Simulation summary

When La6AlInC2 [Fm-3m] is calculated with OFR2, the D(E) averaged from about 0.4 eV below to about 0.4 eV above EF is 0.757 states/eV per atom.
When Ni3InSn2 [P6/mmm] is calculated with vdW-DF-cx, the formation energy is -0.2 eV/atom.
When RaTe3 [P-421m] is calculated with PBEsol+SOC (remark: doubtful), the conduction-band effective mass is 0.22 m_0.
We ran SCAN on La2ScCu [P4mm] (keeping the La2ScAg lattice) and found that its D(E) averaged from about 0.2 eV below to about 0.2 eV above EF is 1.297 states/eV per atom and its mean Fermi velocity ⟨vF⟩ is 2.585 10⁵ m/s.
When Ba2Ga3Si [P6/mmm] (-3% biaxial strain in the (11-20) plane, other dimensions held) is calculated with DFT (r2SCAN), the D(E) averaged from about 0.4 eV below to about 0.4 eV above EF is 0.440 states/eV per atom, the strain energy Es is 19.56 meV per atom and the average in-plane stress (tensile positive) is -3.980 GPa.
We ran DFT-PBEsol on MnP-type WP [Pnma] (+1% biaxial strain in the (010) plane) (remark: without LO-TO splitting) and found that its highest optical phonon frequency at Γ is 415 cm^-1.
As measured, PtS (tetragonal, B17, P42/mmc) has a band gap of 0.64 eV (polycrystal, thermal gap, p-type). When tetragonal platinum monosulfide (biaxially strained by -0.8% in the (110) plane) is calculated with hybrid DFT (HSE06), the calculated Eg is 1.7 eV.
In the lab, unstrained GeO2 (rutile, P42/mnm) shows a band gap of 4.6 eV (single crystal, spectroscopic ellipsometry). When tetragonal germanium oxide (uniaxially strained by +0.8% along [001]) is calculated with GW (G0W0@r²SCAN), the calculated minimum vertical band gap is 4.094 eV.
We ran DFT-PBEsol on CaZnO2 [R-3m] and found that its calculated minimum vertical band gap is 2.981 eV.
We ran rMS-RPBEl on Rb2FeRuO6 [R3m] (remark: doubtful: it includes the strain energy of another functional's geometry) and found that its formation energy is -1.1 eV/atom.
We ran PBEsol+DMFT on Ti2InN MAX phase and found that its largest long-lived d-shell local moment in the paramagnetic state is 0.125 μB, its largest unscreened (instantaneous) d-shell local moment is 1.562 μB and its ratio of the quasiparticle effective mass to the band mass is 1.211.
We ran DFT (r2SCAN) on FrBaF3 [R3c] and found that its formation energy is -3.6 eV/atom.
We ran hybrid DFT (HSE06) on zinc-blende cobalt mononitride and found that its cell volume per atom is 9 Å^3/atom.
We ran evGW0@r²SCAN on MgBe2ZnS4 [P-42m] (biaxially strained by +1% in the (001) plane) and found that its calculated Eg is 5.0 eV.
We ran DFT (r2SCAN) on Ga3B2As4Sb [Imm2] (remark: without LO-TO splitting) and found that its highest optical phonon frequency at Γ is 584 cm^-1.
When TiPtGe [P-62m] is calculated with PET-MAD-S 1.6 (machine-learned potential), the polycrystalline shear modulus in the Voigt-Reuss-Hill approximation is 53.15 GPa, the polycrystalline Young's modulus (Hill) is 144.2 GPa, the elastic stiffness coefficient c11 is 246.1 GPa, the elastic stiffness coefficient c12 is 137.3 GPa, the elastic stiffness coefficient c13 is 135.2 GPa and the elastic stiffness coefficient c33 is 204.6 GPa.
When InBiS3 [Cmc21] is calculated with TASK, the mh* (harmonic average over directions) is 0.891 m_0.
We ran DFT (r2SCAN) on Ba2ZnH6 [P-3m1] and found that its mh* (harmonic average over directions) is 0.579 m_0.
We ran PET-OMat-S (machine-learned potential) on TaPtAl [Imma] and found that its compression modulus is 200 GPa.
When AuAlS2 [R-3m] is calculated with r²SCAN+D3(BJ) (remark: without LO-TO splitting), the highest optical phonon frequency at Γ is 481 cm^-1.
When Rb2SCl6 [Fm-3m] is calculated with r²SCAN+D4, the lowest ω_opt(Γ) (< 0 if imaginary) is 57.74 cm^-1, the one-third of the trace of the high-frequency dielectric tensor is 3.545, the directionally averaged long-wavelength refractive index is 1.883 and the birefringence n∥ − n⊥ relative to the optic axis is 0.000.
We ran hybrid DFT (HSE06) on Ba2MgS3 [Immm] and found that its calculated Eg is 3.1 eV.
We ran DFT-PBEsol on ZnPt2Ga [I4/mmm] and found that its D(E) averaged from about 0.2 eV below to about 0.2 eV above EF is 0.220 states/eV per atom, its mean Fermi velocity ⟨vF⟩ is 10.88 10⁵ m/s, its Drude plasma energy ħω_p averaged over directions is 7.297 eV, its ab-plane unscreened plasma frequency is 5.976 eV, its c-axis Drude plasma frequency is 9.398 eV and its ρ0λ averaged over transport directions is 11.07 10⁻¹⁶ Ω m².
We ran DFT (r2SCAN) on WCu6Sn [P4/mmm] (keeping the WRh6Sn lattice) and found that its average nearest-neighbour interatomic distance is 2.680 Å and its mean distance d_avg of the 12 nearest atoms from the Cu site is 2.743 Å.